First-principles data

Formula; Space group; System; Theory; Remark; Result; expt.
zinc-blende ZnSe; -; (110) surface, d_slab = 8.0 Å; DFT (r2SCAN); -; electron affinity 3.6 eV; electron affinity = 4.12 eV ((110) face, photoemission ionisation energy minus band gap)
In2GaSb2As; Cm; (010) surface, 9.0 Å film; HSEsol; -; theoretical smallest direct gap 1.343 eV; -
ordered Zn0.25Hg0.75S; P-43m; -; PBE+D3; -; volume 24 Å³ per atom; -
TaNbS2Se2; Cm; -; PBE+D3(BJ); -; formation energy -1.0 eV per atom; -
InGaZnO4; R3m; (11-20) surface, 6.6 Å film; DFT (PBE); -; ionization energy 6.2 eV; -
CdZnS2; R3m; (11-20) surface, 4.0 Å film; WC; -; ionization energy 6.0 eV; -
SnPt2Se6; C2/m; 2D form, 2 layers thick; PBE+D3(BJ); -; ionization energy 5.1 eV; -
ordered InP0.25As0.75; Cm; -; r2SCAN+D3(BJ); doubtful: it includes the strain energy of another functional's geometry; formation energy -0.4 eV per atom; -
Pb2SnSe3; P-3m1; -; hybrid DFT (HSE06); -; "theoretical widest gap near the Fermi level 0.412 eV; theoretical gap between filled and empty levels 0.412 eV"; Pb2SnSe3 (alloy, Fm-3m): band gap = 0.1 eV (film, doped, 2 K, infrared Landau-level magneto-spectroscopy)
SnGe4Se2Te3; Cm; neutral tellurium monovacancy (site 1 of 3), vs. pure elements, 30 atoms/cell; DFT (PBEsol); -; formation energy 2.3 eV; -
LaTe2; Pma2; (100) surface, 15.8 Å film; MS2; doubtful: it includes the strain energy of another functional's geometry; surface energy 0.7 J/m²; -
CaMgNi4; F-43m; neutral nickel-on-magnesium antisite, vs. pure elements, 24 atoms/cell; PET-OMat-S (machine-learned potential); -; formation energy 1.5 eV; -